Calculated properties

crystal & symmetry & system & functional & remark & cell volume per atom [Å³/atom] & experiment \\
\hline
LaO$_{2}$ & Fm-3m, cubic & - & DFT-PBEsol & - & 15.3 & - \\
MoMnFeZn & F-43m, cubic & - & CHGNet 0.3.0 (machine-learned potential) & - & 12.9 & - \\
Hf$_{5}$PbSe$_{8}$ & C2/m, monoclinic & -2% (100) biaxial strain & rVV10 & - & 23.5 & - \\
Ba2CaMgCd2N2As2 & Cm & - & DFT-r2SCAN & - & 22.1 & - \\
Y$_{3}$Pt & Cmcm, orthorhombic & at 6 GPa & SG4 & - & 24.1 & - \\
Hf3Zr3GaBi2 & P-62m & - & DFT-PBEsol & - & 21.7 & - \\
Ge$_{2}$HgS$_{2}$Te & P-3m1, trigonal & - & DFT-PBEsol & - & 21.5 & - \\
RbPH & P1 & - & SevenNet-0 (machine-learned potential) & doubtful: it relaxed to a cell whose proportions differ from the given one's by over 8% & 30.1 & - \\
Ag$_{2}$SbGaSe$_{4}$ & Ama2, orthorhombic & - & MACE-MPA-0 (machine-learned potential) & - & 28.8 & - \\
ordered CuS$_{0.75}$Se$_{0.25}$ & P-4m2, tetragonal & - & MACE-MPA-0 (machine-learned potential) & - & 18.7 & - \\
Sn$_{3}$Si$_{2}$GeN$_{8}$ & Cm, monoclinic & - & DFT-r2SCAN & - & 11.0 & - \\
CoNiCu4Al4 & Cm & - & CHGNet 0.3.0 (machine-learned potential) & - & 13.3 & - \\
FeZn$_{2}$Al$_{6}$ & P-62m, hexagonal & - & PET-OMat-S (machine-learned potential) & - & 15.1 & - \\
FeAl & Pm-3m & +1.6% biaxial strain in the (111) plane & EAM (force field) & - & 13.8 & unstrained FeAl (Pm-3m): volume = 12.32 Å³/atom (diffraction) \\
HfTaSe3Te & Pm & - & rVV10 & - & 25.4 & - \\
Hf$_{6}$ZrTiO$_{2}$ & P4/mmm, tetragonal & - & DFT-PBEsol & - & 17.4 & - \\
Ag$_{2}$CuSnTe$_{4}$ & Ama2, orthorhombic & - & DFT-r2SCAN & - & 30.9 & - \\
Sr$_{2}$YRuO$_{6}$ & P4/mmm, tetragonal & - & SevenNet-0 (machine-learned potential) & - & 14.7 & - \\
Ba$_{3}$Lu$_{2}$Se$_{6}$ & I4/mmm, tetragonal & - & DFT-r2SCAN & - & 33.1 & - \\
HfTi2N & Cmmm & - & mBEEF & - & 14.5 & - \\
IrSbP & P21/c & +1.6% biaxial strain in the (001) plane & DFT-HSE06 & - & 18.8 & - \\
BaLaNO & Pca21 & - & DFT-r2SCAN & - & 23.3 & - \\
Nb6FeBi2 & P-62m & -1.5% biaxial strain in the (11-20) plane & DFT-PBEsol & - & 18.3 & - \\
layered perovskite Sr$_{2}$MoO$_{4}$ & I4/mmm, tetragonal & -1% uniaxial deformation along [001] & DFT-r2SCAN & - & 14.0 & - \\